Computed values

[DFT (PBEsol)] LuReNiAl in F-43m, +3.6% biaxial strain parallel to (001): density = 11.67 g/cm³, average nearest-neighbour interatomic distance = 2.747 Å, minimum first-shell coordination distance d_min of Al = 2.747 Å, longest Al bond length in the first coordination shell = 2.747 Å, out-of-plane strain normal to (001) = -3.868 %
[DFT (PBE)] Mg2Cd2Zn3Te7 in R3m: density = 4.919 g/cm³, average nearest-neighbour interatomic distance = 2.736 Å, a = 4.521 Å, lattice parameter c = 77.95 Å, average nearest-neighbor distance at the 4-coordinate Te site = 2.775 Å
[rev-vdW-DF2] P2Te in P4/nmm: density = 4.808 g/cm³, average nearest-neighbour interatomic distance = 2.411 Å, a = 3.746 Å, lattice parameter c = 9.330 Å, average nearest-neighbor distance at the 14-coordinate P site = 3.295 Å
[rev-vdW-DF2] Ge2BiGaTe5 in R3m: density = 6.648 g/cm³, average nearest-neighbour interatomic distance = 2.912 Å, a = 4.191 Å, lattice parameter c = 52.32 Å, average nearest-neighbor distance at the 6-coordinate Ga site = 2.942 Å
[DFT (PBE)] LaAlSc2O6 in P3m1: density = 4.854 g/cm³, average nearest-neighbour interatomic distance = 2.154 Å, a = 3.481 Å, lattice parameter c = 11.47 Å, average nearest-neighbor distance at the 7-coordinate Al site = 2.172 Å
[DFT (PBE)] B1-MoN in Fm-3m: density = 8.951 g/cm³, average nearest-neighbour interatomic distance = 2.169 Å, a = 4.337 Å, d_min(Mo–any atom) = 2.169 Å [measured: MoN (B1 (NaCl type), Fm-3m): a = 4.212 Å (film, reactive rf sputtered); MoN (phase not stated): density 9180 kg/m³]
[DFT (PBE)] ScGeSbSe4 in Cmme: density = 5.202 g/cm³, average nearest-neighbour interatomic distance = 2.772 Å, a = 7.912 Å, cell length b = 11.11 Å, lattice parameter c = 8.068 Å, first-shell ⟨d⟩ at the Se site = 2.817 Å
[DFT (PBEsol)] Er in Fm-3m, +0.8% uniaxial strain along [001]: density = 9.146 g/cm³, average nearest-neighbour interatomic distance = 3.489 Å, minimum first-shell coordination distance d_min of Er = 3.489 Å, longest Er bond length in the first coordination shell = 3.509 Å, mean ε_trans = -0.303 % [measured: unstrained Er (hcp, P63/mmc): density 9.07 g/cm³]
[DFT (PBE)] ordered Ta0.25Nb0.75P in Pm: density = 7.031 g/cm³, average nearest-neighbour interatomic distance = 2.452 Å, a = 6.384 Å, cell length b = 3.337 Å, lattice parameter c = 6.589 Å, β angle of the conventional unit cell = 100.9 °
[r2SCAN meta-GGA] NbSiC2 in P3m1: density = 4.901 g/cm³, average nearest-neighbour interatomic distance = 1.957 Å, a = 3.231 Å, lattice parameter c = 21.74 Å, average nearest-neighbor distance at the 4-coordinate Nb site = 2.069 Å
[DFT (PBE)] LiCuH2 in R-3m, C2/m before relaxation: density = 3.327 g/cm³, average nearest-neighbour interatomic distance = 1.630 Å, a = 2.949 Å, lattice parameter c = 14.41 Å, d_min(Cu–any atom) = 1.537 Å
[rVV10] Ge2SbGaTe5 in P3m1: density = 6.004 g/cm³, average nearest-neighbour interatomic distance = 2.965 Å, a = 4.272 Å, lattice parameter c = 17.06 Å, average nearest-neighbor distance at the 6-coordinate Ga site = 3.008 Å
[DFT (PBEsol)] HfSnZr2O6Se2 in Fmm2: density = 6.619 g/cm³, average nearest-neighbour interatomic distance = 2.104 Å, a = 7.258 Å, cell length b = 7.558 Å, lattice parameter c = 13.42 Å, average nearest-neighbor distance at the 2-coordinate Se site = 2.567 Å
[DFT (PBEsol)] copper in Fd-3m: density = 8.759 g/cm³, average nearest-neighbour interatomic distance = 2.472 Å, a = 6.613 Å, first-shell ⟨d⟩ at the Cu site = 2.586 Å [measured: Cu (Fm-3m): density 8.93 g/cm³ (wire)]
[DFT-LDA] Pb2ZrNbO6 in P4/mmm: density = 8.592 g/cm³, average nearest-neighbour interatomic distance = 2.183 Å, a = 4.063 Å, lattice parameter c = 8.132 Å, average nearest-neighbor distance at the 6-coordinate Nb site = 2.015 Å
[DFT (PBEsol)] K2SnCl6 in P21/c: density = 2.725 g/cm³, average nearest-neighbour interatomic distance = 2.604 Å, a = 7.012 Å, cell length b = 7.189 Å, lattice parameter c = 12.08 Å, β angle of the conventional unit cell = 125.0 ° [measured: a = 6.983, b = 7.012 Å (40 K, neutron powder diffraction, on the paper's own axes); K2SnCl6 (cubic I1_1, Fm-3m): density 2.7 g/cm³]
[DFT (PBE)] ordered Ge0.125Si0.875 in P-43m, -1.2% biaxial strain parallel to (001): density = 2.716 g/cm³, average nearest-neighbour interatomic distance = 2.368 Å, minimum first-shell coordination distance d_min of Si = 2.363 Å, longest Si bond length in the first coordination shell = 2.403 Å, out-of-plane strain normal to (001) = 0.888 %
[r2SCAN meta-GGA] platinum diantimonide in P-3m1: density = 10.14 g/cm³, average nearest-neighbour interatomic distance = 2.689 Å, a = 3.976 Å, lattice parameter c = 5.246 Å, average nearest-neighbor distance at the 3-coordinate Sb site = 2.689 Å [measured: PtSb2 (Pa-3): density 10.964 g/cm³ (300 K)]
[DFT (PBEsol)] SnSrRu2O6 in Imm2: density = 7.079 g/cm³, average nearest-neighbour interatomic distance = 2.053 Å, a = 5.520 Å, cell length b = 7.635 Å, lattice parameter c = 5.615 Å, average nearest-neighbor distance at the 12-coordinate Sn site = 2.771 Å
[PBE+D3(BJ)] Al3Se2S in Cm: density = 3.183 g/cm³, average nearest-neighbour interatomic distance = 2.382 Å, a = 19.04 Å, cell length b = 3.670 Å, lattice parameter c = 9.156 Å, β angle of the conventional unit cell = 117.9 °
[PBE+D3(BJ)] TiZr3SSe7 in P3m1: density = 5.455 g/cm³, average nearest-neighbour interatomic distance = 2.629 Å, a = 3.666 Å, lattice parameter c = 23.71 Å, average nearest-neighbor distance at the 6-coordinate Ti site = 2.580 Å
[PBE+D3(BJ)] CuGaAsCl in R3m: density = 5.686 g/cm³, average nearest-neighbour interatomic distance = 2.527 Å, a = 3.097 Å, lattice parameter c = 25.69 Å, average nearest-neighbor distance at the 6-coordinate Ga site = 2.519 Å
[DFT (PBEsol)] ScVZn2 in P4/mmm, AFM stacking of FM (001) layers: density = 6.032 g/cm³, average nearest-neighbour interatomic distance = 2.685 Å
[DFT (PBEsol)] Ti3Mn3InSb in Amm2 (remark: doubtful): density = 7.351 g/cm³, average nearest-neighbour interatomic distance = 2.527 Å, a = 4.444 Å, cell length b = 6.160 Å, lattice parameter c = 8.994 Å, average nearest-neighbor distance at the 12-coordinate Sb site = 2.838 Å
[r2SCAN meta-GGA] BaSnHf2O6 in Pmm2: density = 8.232 g/cm³, average nearest-neighbour interatomic distance = 2.153 Å, a = 4.144 Å, cell length b = 8.285 Å, lattice parameter c = 4.165 Å, average nearest-neighbor distance at the 4-coordinate Sn site = 2.379 Å
[DFT-LDA] TaMoC2 in R-3m: density = 12.08 g/cm³, average nearest-neighbour interatomic distance = 2.177 Å, a = 3.086 Å, lattice parameter c = 15.04 Å, average nearest-neighbor distance at the 6-coordinate Mo site = 2.175 Å
[DFT (PBEsol)] Li4GeO4 in Cmcm: density = 3.167 g/cm³, average nearest-neighbour interatomic distance = 1.845 Å, a = 7.782 Å, cell length b = 7.328 Å, lattice parameter c = 6.045 Å, average nearest-neighbor distance at the 4-coordinate Ge site = 1.775 Å [measured: a = 7.76, b = 7.36, c = 6.05 Å (diffraction, on the paper's own axes)]
[DFT (PBEsol)] LiCuSn in P63/mmc: density = 6.390 g/cm³, average nearest-neighbour interatomic distance = 2.668 Å, a = 4.461 Å, lattice parameter c = 5.705 Å, average nearest-neighbor distance at the 14-coordinate Li site = 2.931 Å
[DFT (PBEsol)] NaLiBi2O6 in R3: density = 7.151 g/cm³, average nearest-neighbour interatomic distance = 2.116 Å, a = 5.530 Å, lattice parameter c = 14.31 Å, average nearest-neighbor distance at the 6-coordinate Bi site = 2.134 Å
[DFT-LDA] Cs2GeBrI5 in I4mm: density = 5.299 g/cm³, average nearest-neighbour interatomic distance = 2.934 Å, a = 7.686 Å, lattice parameter c = 11.17 Å, average nearest-neighbor distance at the 6-coordinate Ge site = 2.700 Å
[PBE+D3(BJ)] Sn2SeTe3 in P3m1: density = 6.572 g/cm³, average nearest-neighbour interatomic distance = 2.970 Å, a = 4.036 Å, lattice parameter c = 12.53 Å, average nearest-neighbor distance at the 6-coordinate Sn site = 3.036 Å
[DFT (PBE)] Ge2CdZnO4 in Pm: density = 5.172 g/cm³, average nearest-neighbour interatomic distance = 2.012 Å, a = 5.722 Å, cell length b = 3.509 Å, lattice parameter c = 6.199 Å, β angle of the conventional unit cell = 93.27 °